C₁₈H₁₀Cl₂O₂S₂ (No. 2), at 4.5 GPa / rVV10 (remark: doubtful: the cell isn't fully relaxed) / volume: 9.3 Å³/atom; vs measured: C18H10Cl2O2S2 (P-1) at ambient pressure: volume 11.20 Å³/atom (130 K, diffraction)
Au₆NiPd (No. 139), -1% biaxial strain in the (001) plane / PBEsol / volume: 15.8 Å³/atom
orthorhombic InLaO₃, -1.2% biaxial strain in the (001) plane / PBEsol / volume: 13.8 Å³/atom; vs measured: unstrained InLaO3 (Pnma): volume 13.97 Å³/atom (295 K, diffraction)
Zn₃N₂ (No. 194) / SCAN+rVV10 / volume: 11.5 Å³/atom
Bi₂U (No. 62) / r2SCAN / volume: 31.1 Å³/atom; vs measured: Bi2U (P4/nmm): volume 29.33 Å³/atom (diffraction)
Ga₄SbAs₃ (No. 8) / r2SCAN+SOC / volume: 24.2 Å³/atom
Ru₂LiP (No. 63) / MACE-MPA-0 (machine-learned potential) (remark: doubtful: it relaxed to a cell whose proportions differ from the given one's by over 8%) / volume: 12.9 Å³/atom
CrHf₃Ta₂N₆ (No. 12) / r2SCAN / volume: 11.0 Å³/atom
CaO, -2.4% biaxial strain in the (110) plane / rVV10 / volume: 13.6 Å³/atom; vs measured: unstrained CaO (Fm-3m): volume 13.92 Å³/atom (298 K, diffraction)
NiLiNa₂H₆ (No. 225) / MACE-MPA-0 (machine-learned potential) / volume: 9.2 Å³/atom
Sn₆CoLa (No. 123), at 0.5 GPa / PBEsol / volume: 25.4 Å³/atom
Sn₅Zn₂Hf₄ (No. 10) / HSE06 / volume: 21.3 Å³/atom
L10 FeNi / PBEsol / volume: 10.8 Å³/atom; vs measured: volume 11.49 Å³/atom (diffraction)
Ni₂ZrGe (No. 194) / r2SCAN / volume: 14.2 Å³/atom
B2 TiNi, at 16 GPa / EAM (force field) / volume: 12.8 Å³/atom; vs measured: TiNi (P21/m) at ambient pressure: volume 13.70 Å³/atom (diffraction)
Sr4SeTe3 (Cmmm) / PBEsol / volume: 34.5 Å³/atom
B2 GaCo (No. 221) / vdW-DF3-opt2 / volume: 11.6 Å³/atom; vs measured: volume 11.92 Å³/atom (diffraction)
Nb₅Ge₃ (No. 140) / HSE06 / volume: 16.6 Å³/atom
CuIr₆Fe (No. 123), -1.2% uniaxial strain along [110] / rVV10 / volume: 14.3 Å³/atom
ZnLiNaO₂ (No. 156), -1.2% uniaxial strain along [0001] / r2SCAN / volume: 10.6 Å³/atom
MgCu₂Cl₄ (No. 39), at 0.5 GPa / GFN1-xTB (tight binding) / volume: 22.3 Å³/atom
AgCu3 (C2/m), +2.4% biaxial strain in the (001) plane / EAM (force field) / volume: 13.5 Å³/atom
A15 Nb₃Si / PBEsol / volume: 16.2 Å³/atom; vs measured: Nb3Si (Pm-3m): volume 18.79 Å³/atom (diffraction)
Mn5HgS4Se2 (P3m1) / r2SCAN / volume: 24.1 Å³/atom
PtRh5Al6 (Cmmm) / PBEsol / volume: 13.3 Å³/atom
SrPdP2O6 (R3) / rSCAN / volume: 15.8 Å³/atom
W2RuCu (P4/mmm) / PET-OMat-S (machine-learned potential) / volume: 14.5 Å³/atom
PbIrBa (No. 129) / r2SCAN / volume: 29.6 Å³/atom
Al₄SnRhSc (No. 123), -0.5% biaxial strain in the (100) plane / HSE06 / volume: 17.7 Å³/atom
SnMg₂S₂Te (No. 156) / SevenNet-0 (machine-learned potential) / volume: 22.9 Å³/atom
W (Im-3m) / r2SCAN+SOC / volume: 15.9 Å³/atom; vs measured: volume 15.85 Å³/atom (diffraction)
SeS (No. 1), at 6 GPa / r2SCAN+D3(BJ) / volume: 20.5 Å³/atom